rhombohedral Ga3MoO6 (R-3, No. 148) by r2SCAN+U => B0 225 GPa
hexagonal TiNb3VTe2Se6 (P6_3/mmc, No. 194) by PBEsol => B0 80 GPa
orthorhombic RbAg(NO3)F (Pnn2, No. 34) by r²SCAN => B0 27 GPa
Ba2PtO2 (I4/mmm) by r²SCAN => B0 79 GPa
D019 Ni3Sn by r²SCAN => B0 187 GPa
Nb2VS4 (Pmmn) by r2SCAN+rVV10 => B0 108 GPa
Ti10FeSb5 (I422) by r²SCAN => B0 125 GPa
V3C2 (Cmcm) by r²SCAN => B0 288 GPa
orthorhombic TiV4As3 (Pnma, No. 62) by PBEsol => B0 173 GPa
CoTe2 (Pa-3) by r²SCAN => B0 71 GPa
monoclinic B24C3O2 (Cm, No. 8) by r2SCAN+rVV10 => B0 243 GPa
trigonal Bi2O3 (P31c, No. 159) by PBEsol => B0 46 GPa [experiment: bulk modulus = 32.8 GPa (equation of state from high-pressure diffraction)]
Sc2Fe3Ru (P63/mmc) by PBEsol => B0 169 GPa
rhombohedral Nb6CrGa3N2 (R32, No. 155) by r²SCAN => B0 205 GPa
Li3Mn4CuP4 (P-42m) by r²SCAN => B0 63 GPa
stannite-type Cu2CdSnS4 by r2SCAN+rVV10 => B0 75 GPa
cubic LiMnGe (F-43m, No. 216) by r²SCAN => B0 55 GPa
hexagonal Fe3Sn by r²SCAN => B0 117 GPa
orthorhombic Ta2Ru3 (Pnma, No. 62) by r²SCAN => B0 272 GPa
chalcopyrite ZnSnN2 (I-42d) by PBEsol => B0 148 GPa
orthorhombic BaHfSeS2 (P2_12_12_1, No. 19) by r2SCAN+rVV10 => B0 77 GPa
rhombohedral ZrWC2 (R-3m, No. 166) by r²SCAN => B0 306 GPa
hexagonal VB2 by r²SCAN => B0 296 GPa [experiment: bulk modulus = 262 GPa (high-pressure X-ray diffraction)]
tetragonal Mn2BeAs2 (P4_2/nmc, No. 137) by r²SCAN => B0 65 GPa
triclinic Fe11O12 (P-1, No. 2) by r2SCAN+U => B0 172 GPa
cubic Mn3AlO6 (Ia-3, No. 206) by r2SCAN+U => B0 197 GPa
orthorhombic Fe5Ni5Si6 (Amm2, No. 38) by r²SCAN => B0 192 GPa
quadruple perovskite CaCu3Fe4O12 (Im-3) by r2SCAN+U => B0 200 GPa
orthorhombic SiO (Cmcm, No. 63) by r2SCAN+rVV10 => B0 63 GPa
cubic TiTa3C4 (Pm-3m, No. 221) by r²SCAN => B0 323 GPa
trigonal MnAu5 (P-3m1, No. 164) by r²SCAN => B0 135 GPa
Ba3Mo2O8 (C2) by r2SCAN+U => B0 58 GPa